DFT results

4H-zinc monosulfide, (11$\bar{2}$0) in-plane biaxial strain of +1% / PET-MAD-S 1.6 (machine-learned potential) / volume 19.8 Å³/atom [observed: unstrained ZnS (4-layer polytype, P63mc): volume 19.81 Å³/atom (diffraction)]
YSc$_2$Pd$_3$ (space group P4/mmm) / PET-OMat-S (machine-learned potential) / lowest optical phonon at the zone centre (negative if imaginary) 62.25 cm⁻¹
ordered Mg$_{0.5}$Zn$_{0.5}$CN$_2$ (space group R$\bar{3}$m) / PET-OMat-S (machine-learned potential) / formation energy -0.40 eV/atom
ordered Ga$_{0.625}$Al$_{0.375}$As$_{0.125}$Sb$_{0.875}$ (space group Pmm2) / AM05 (remark: doubtful: it includes the strain energy of another functional's geometry) / formation energy -0.13 eV/atom
In$_3$BN$_2$P$_2$ (space group P3m1) / SevenNet-l3i5 (machine-learned potential) / volume 17.3 Å³/atom
CoNiP (space group P4/nmm) / SCAN (remark: doubtful: the average over energy may be far from the value at the Fermi level itself, and can even change the other way) / density of states within about 0.2 eV of the Fermi level 0.162 states/eV per atom
CaCoSb$_2$ (space group P4/nmm), at p = 6 GPa / OFR2 / magnetic moment 0.14 μB/atom
ordered Ba$_{0.75}$Sr$_{0.25}$PdTe (space group C2), (010) in-plane biaxial strain of -0.75% / DFT (r2SCAN) / electron effective mass 0.19 m_e
SrCd$_5$Bi$_4$ (space group P$\bar{3}$m1) / DFT (PBEsol) / density of states within about 0.2 eV of the Fermi level 0.273 states/eV per atom
BaPb$_4$Te$_5$ (space group Immm) / DFT-LDA (remark: doubtful: it includes the strain energy of another functional's geometry) / formation energy -0.60 eV/atom
C$_4$Cl$_3$CoO$_4$Si (space group R3), at p = 3 GPa / HSE06+D3 / volume 16.4 Å³/atom
FeCo$_3$ (space group Pmmn) / PBEsol+DMFT / largest lasting moment of a d shell in the paramagnet 1.445 μB / largest instantaneous moment of a d shell 2.223 μB / mass enhancement of the quasiparticles 2.146
Y$_2$CI$_2$ (space group P$\bar{3}$m1) / RPA@r2SCAN / formation energy -1.40 eV/atom
AlBPSb (space group Pm) / MACE-MPA-0 (machine-learned potential) / elastic Debye temperature 341.4 K
C4H5BrClN3 (space group P-1), +4.5% biaxial strain in the (001) plane / r2SCAN+D3(BJ) / energy relative to the unstrained cell 2.301 meV/atom / mean in-plane stress, positive in tension 0.561 GPa
Ti$_6$C (space group P$\bar{3}$1m), lattice fixed to that of Sc$_6$C / DFT (PBEsol) / density of states within about 0.2 eV of the Fermi level 1.358 states/eV per atom / elastic constant C11 14.95 GPa / elastic constant C12 27.27 GPa / elastic constant C13 -28.05 GPa / elastic constant C33 19.20 GPa / elastic constant C44 17.29 GPa
Ti$_2$Fe$_2$Ir$_2$SnAl (space group P$\bar{4}$m2), -2% [110] uniaxial strain / DFT (PBEsol) / density of states within about 0.2 eV of the Fermi level 0.339 states/eV per atom / spin polarisation near the Fermi level 56.78 % / largest spin moment on one atom 0.575 μB / energy relative to the unstrained cell 3.509 meV/atom / uniaxial stress, positive in tension -4.633 GPa
BaNbAs2 (space group R-3m), on the lattice of BaNbP2 / DFT (r2SCAN) / calculated band gap 0.00 eV
CePd2Zn3 intermetallic (space group P6/mmm) / MACE-MPA-0 (machine-learned potential) / volume 18.0 Å³/atom
CrIr$_2$ (space group Cmcm) / SevenNet-0 (machine-learned potential) / lowest optical phonon at the zone centre (negative if imaginary) 50.78 cm⁻¹
In2Ga2S3Se (space group R3m) / rev-vdW-DF2 / formation energy -0.61 eV/atom
Sr2LaRuO6 (space group P-1), on the lattice of Ba2LaRuO6 / DFT (PBEsol) (remark: doubtful: differences from other cells or methods may come from unequal k-meshes, smearings or other settings) / largest spin moment on one atom 1.552 μB
ordered NaAl$_{0.5}$Ga$_{0.5}$S$_2$ (space group C2) / DFT (PBEsol) / mean distance from the Na site to its 12 nearest neighbours 3.281 Å
BaCrF6 (space group Fm-3m) / HSE12s / largest spin moment on one atom 2.043 μB